Calculated properties

When WMoO6 (space group P4mm) is calculated with GGA-PBE, the atomic volume is 14.4 Å³ per atom. We ran GGA-PBE on NbP (space group I41md) and found that its atomic volume is 16.0 Å³ per atom. When GeSi3C3Sn (space group Pmm2) (+3% uniaxial strain parallel to [100]) is calculated with GGA-PBE, the atomic volume is 14.0 Å³ per atom. We ran GGA-PBE on Au3Ag2In2Sn3 (space group C2/m) and found that its atomic volume is 24.2 Å³ per atom. When WMo3 (space group C2/m) (-0.5% isotropic strain within the (010) plane) is calculated with EAM (force field), the atomic volume is 15.7 Å³ per atom. In the lab, In (I4/mmm) shows a volume of 25.49 Å³/atom (diffraction). We ran SCAN on In (space group I4/mmm) and found that its atomic volume is 26.2 Å³ per atom. When Ba2Zn3As2O2 (space group I4/mmm) is calculated with r²SCAN, the atomic volume is 19.2 Å³ per atom. We ran PET-OMAD-S+D3(BJ) (machine-learned potential) on chalcopyrite BeSnAs2 (space group I-42d) (-0.5% uniaxial strain parallel to [110]) and found that its atomic volume is 21.1 Å³ per atom. Measurements on unstrained FeCr2O4 (Fd-3m) find a volume of 10.50 Å³/atom (diffraction). When FeCr2O4 (space group Fd-3m) (-1% uniaxial strain along [110]) is calculated with PET-OMat-S (machine-learned potential), the atomic volume is 11.1 Å³ per atom. Experiment gives Co (Fm-3m) a volume of 11.13 Å³/atom (diffraction). We ran SCAN on Co (space group Fm-3m) and found that its atomic volume is 10.7 Å³ per atom. We ran GGA-PBEsol on InAlAsSb (space group Pmm2) (at 2 GPa) and found that its atomic volume is 22.0 Å³ per atom. We ran GGA-PBE on TiSiC2 (space group Cm) (-0.8% biaxial strain in the (001) plane) and found that its atomic volume is 11.7 Å³ per atom.